How well do first-principles methods describe NaClO3 (P213)?

Volume
- calculated, DFT (r2SCAN): 13.98 Å³/atom
- calculated, BEEF-vdW: 15.19 Å³/atom
- calculated, DFT (LDA): 12.95 Å³/atom
- calculated, PET-OMat (a learned potential that was trained on PBE), at its own relaxed structure and not DFT's: 14.92 Å³/atom
- calculated, optB88-vdW: 14.03 Å³/atom
- calculated, DFT (PBEsol): 14.23 Å³/atom
- calculated, r2SCAN, at 300 K with vibrations: 14.52 Å³/atom
- calculated, BLYP: 15.5 Å³/atom
- calculated, MACE-MPA-0 (a learned potential that was trained on PBE), at its own relaxed structure and not DFT's: 15.04 Å³/atom
- calculated, PBE0: 14.49 Å³/atom
- calculated, r2SCAN+D4: 13.75 Å³/atom
- calculated, hybrid DFT (HSE06): 14.5 Å³/atom
- calculated, vdW-DF2: 14.6 Å³/atom
- calculated, vdW-DF-cx: 14.49 Å³/atom
- measured: 14.05 Å³/atom (diffraction)

Bulk modulus
- calculated, revPBE+D3: 26.8 GPa
- calculated, RPBE: 17.2 GPa
- calculated, DFT (PBEsol): 26.1 GPa
- calculated, hybrid DFT (HSE06): 25.2 GPa
- calculated, PET-OMAD, Reuss's bound at 300 K, on a structure that the potential relaxed and DFT didn't: 19.9 GPa
- calculated, DFT (PBE): 22.9 GPa
- calculated, rev-vdW-DF2: 29.2 GPa
- calculated, PBE0: 25.1 GPa
- calculated, PBE+D3: 28.7 GPa
- calculated, r2SCAN, Reuss's bound at 300 K: 24.6 GPa
- calculated, DFT (LDA): 37.6 GPa
- calculated, r2SCAN0: 31.4 GPa
- calculated, B3LYP: 25.3 GPa
- calculated, DFT (r2SCAN): 30.6 GPa
- measured: 25.89 GPa (cubic, 298 K, adiabatic, from single-crystal constants, resonance)

C11
- calculated, BEEF-vdW: 48.4 GPa
- calculated, BLYP: 39.6 GPa
- calculated, DFT (PBEsol): 49.8 GPa
- calculated, LAK: 74 GPa
- calculated, B3LYP: 47.4 GPa
- calculated, AM05: 39.8 GPa
- calculated, DFT (LDA): 70.4 GPa
- calculated, PBE0: 47.6 GPa
- calculated, hybrid DFT (HSE06): 47.7 GPa
- calculated, DFT (r2SCAN): 58.6 GPa
- calculated, HSE06+D3: 61.1 GPa
- calculated, DFT (PBE): 42.8 GPa
- calculated, rVV10: 63 GPa
- calculated, revPBE: 29.9 GPa
- measured: 49.9 GPa (single crystal, 293 K, ultrasonic)
- measured: 50.9 GPa (cubic, single crystal)
- measured: 49.2 GPa (cubic, single crystal, 298 K)
- measured: 48.9 GPa (single crystal, 299 K)

Static dielectric constant
- calculated, DFT (LDA): 5.26
- calculated, DFT (PBEsol): 5.464
- calculated, r2SCAN0: 4.9
- calculated, HSEsol: 5.21
- calculated, RPBE: 6.57
- calculated, PBE+D3: 5.34
- calculated, BLYP: 5.94
- calculated, hybrid DFT (HSE06): 5.36
- calculated, r2SCAN+rVV10: 4.98
- calculated, DFT (PBE): 5.77
- calculated, r2SCAN+D3: 4.99
- calculated, B3LYP: 5.39
- calculated, DFT (r2SCAN): 5.09
- calculated, PBE0: 5.37
- measured: 5.28
- measured: 5.6
- measured: 5.76 (single crystal, constant stress)
- measured: 5.8 (NaClO3 structure, single crystal, 298 K)

Debye temperature
- calculated, DFT (r2SCAN): 343 K
- measured: 319.7 K (cubic, 298 K, from elastic constants, Hill average, from room-temperature elastic constants, resonance)
- measured: 234 K
- measured: 322.3 K (cubic, 298 K, from elastic constants, Hill average, from room-temperature elastic constants, ultrasonic pulse)

Poisson's ratio
- calculated, DFT (LDA): 0.293
- calculated, hybrid DFT (HSE06): 0.266
- calculated, DFT (r2SCAN): 0.28
- calculated, DFT (PBEsol): 0.273
- calculated, PBE0: 0.265
- calculated, HSE06+D3: 0.277
- calculated, revPBE: 0.259
- calculated, PBE+D3: 0.279
- calculated, BEEF-vdW: 0.278
- calculated, r2SCAN+D4: 0.284
- calculated, DFT (PBE): 0.27
- calculated, HSEsol: 0.27
- calculated, r2SCAN+rVV10: 0.291
- calculated, rev-vdW-DF2: 0.273
- measured: 0.277 (cubic, 298 K, Hill average of single-crystal constants, resonance)